Computed values

NdCdPO (space group #166) | HSE06 (remark: 4f levels left out) | calculated smallest direct gap: 2.02 eV
LiCo2P3O10 (space group #11) | HSE06 | calculated smallest direct gap: 4.69 eV
RbNaCeBr6 (space group #163) | HSE06 | calculated smallest direct gap: 2.69 eV | bandgap calculated with spin–orbit coupling (SOC): 2.46 eV | calculated direct gap E_g,dir with spin-orbit coupling included: 2.46 eV
CsYMnS3 (space group #63) | HSE06 | calculated smallest direct gap: 3.18 eV
InSnBr2Cl (space group #44) | HSE06 | calculated smallest direct gap: 1.09 eV
IrV2S4 (space group #12) | HSE06 | calculated smallest direct gap: 0.97 eV
Ag2PdAlF6 (space group #2) | HSE06 | calculated smallest direct gap: 2.67 eV
AgRuH2Cl8 (space group #2) | HSE06 | calculated smallest direct gap: 0.91 eV
C16H15NO5S (space group #2) | HSE06 | calculated smallest direct gap: 3.66 eV | bandgap calculated with spin–orbit coupling (SOC): 3.66 eV
CaTa4O11 (space group #182) | HSE06 | calculated smallest direct gap: 5.22 eV | bandgap calculated with spin–orbit coupling (SOC): 4.93 eV | calculated direct gap E_g,dir with spin-orbit coupling included: 5.09 eV; vs measured: band gap 4.5 eV (optical transmission), band gap 4.4 eV (powder)
AlTi2VO6 (space group #1) | HSE06 | calculated smallest direct gap: 1.64 eV
MgMnN2 (space group #166) | HSE06 | calculated smallest direct gap: 1.98 eV